DFT results

## Pt<sub>3</sub>Al (space group Pm-3m), -0.8% (110) biaxial strain
HSE06 results
volume: 14 Å³ per atom

## COSe (space group R3m), at 4 GPa
rev-vdW-DF2 results
volume: 18 Å³ per atom

## Sn5S2SeTe2 (space group I4mm)
LDA results
volume: 27 Å³ per atom

## Sc<sub>2</sub>MnCuSi<sub>4</sub> (space group Amm2)
r2SCAN results
volume: 14 Å³ per atom

## CoNiGeSi3 (space group R3m)
MACE-MPA-0 (machine-learned potential) results
volume: 14 Å³ per atom

## spinel trinickel tetraselenide, +0.5% (001) biaxial strain
PET-OMat-S (machine-learned potential) results
volume: 18 Å³ per atom
measured: unstrained Ni3Se4 (C2/m): volume = 16.79 Å³/atom (diffraction)

## lanthanum orthoniobate (space group I4<sub>1</sub>/amd)
MACE-MPA-0 (machine-learned potential) results
volume: 17 Å³ per atom
measured: LaNbO4 (C2/c): volume = 13.95 Å³/atom (diffraction)

## PtNiGeSi (space group P4mm)
TM results
volume: 14 Å³ per atom

## AgAuZnSiTe<sub>4</sub> (space group I-4)
SCAN+rVV10 results
volume: 29 Å³ per atom

## 4H-germanium carbide (space group P6<sub>3</sub>mc), ε_[0001] = -4.5%, uniaxial
GFN1-xTB (tight binding) results
volume: 12 Å³ per atom

## RhAu4 (space group Immm)
vdW-DF-cx results
volume: 17 Å³ per atom

## stannite Ag<sub>2</sub>ZnSiSe<sub>4</sub>, -1.5% (001) biaxial strain
r2SCAN results
volume: 24 Å³ per atom

## Cr2MoVN4 (space group P-6m2), -0.75% biaxial strain in the (0001) plane
vdW-DF2 results
volume: 9 Å³ per atom

## Na2IrBr5 (space group P4/mmm)
MACE-MPA-0 (machine-learned potential) results
volume: 32 Å³ per atom

## Be<sub>2</sub>Hg<sub>6</sub>S<sub>5</sub>Se<sub>3</sub> (space group P3m1)
vdW-DF2 results
volume: 27 Å³ per atom

## Ag<sub>2</sub>CeN<sub>2</sub> (space group P-3m1)
TM results
volume: 15 Å³ per atom

## UNi<sub>2</sub>In (space group Fm-3m)
HSE06 results
remark: doubtful: the cells may be in different spin or electronic states, so their differences needn't come from the stated change
volume: 16 Å³ per atom

## Sr5CaCd4 (space group P4/mmm)
r2SCAN results
volume: 36 Å³ per atom

## K<sub>2</sub>HfHF<sub>5</sub> (space group Amm2), under 16 GPa pressure
optB88-vdW results
volume: 11 Å³ per atom

## Ni<sub>2</sub>AuIn (space group P4/mmm), +1.5% (100) biaxial strain
PBEsol results
volume: 14 Å³ per atom

## NbRhCu<sub>2</sub>Ni<sub>2</sub> (space group Imm2)
r2SCAN results
volume: 12 Å³ per atom

## ZrRuCoGe (space group F-43m)
r2SCAN results
volume: 15 Å³ per atom

## K<sub>2</sub>LiScBr<sub>6</sub> (space group P4/mbm)
PBEsol results
volume: 29 Å³ per atom

## LiSmS<sub>2</sub> (space group R-3m)
r2SCAN results
volume: 21 Å³ per atom

## Mg<sub>2</sub>CuAlSe<sub>4</sub> (space group I-4), under 6 GPa pressure
PET-OMAD-S (machine-learned potential) results
volume: 22 Å³ per atom

## MgLuPd<sub>4</sub>In<sub>2</sub> (space group R-3m)
PBEsol results
volume: 17 Å³ per atom

## C12Cl8N4O2 (space group C2/m)
HSE06+D3(BJ) results
volume: 16 Å³ per atom

## SnTaPt<sub>2</sub>Se<sub>8</sub> (space group P2/m)
rVV10 results
volume: 24 Å³ per atom

## PrSCl (space group P4/nmm)
PBEsol results
volume: 22 Å³ per atom

## C4H4O2 (space group P-1), at 4 GPa
HSE06+D3 results
volume: 8 Å³ per atom
measured: C4H4O2 (P-1) at ambient pressure: volume = 10.66 Å³/atom (190 K, diffraction)

## SrHg<sub>5</sub>P<sub>4</sub> (space group P-3m1)
MACE-MPA-0 (machine-learned potential) results
volume: 25 Å³ per atom

## YGa6As7 (space group R3m)
PET-OMat-S+D3(BJ) (machine-learned potential) results
volume: 24 Å³ per atom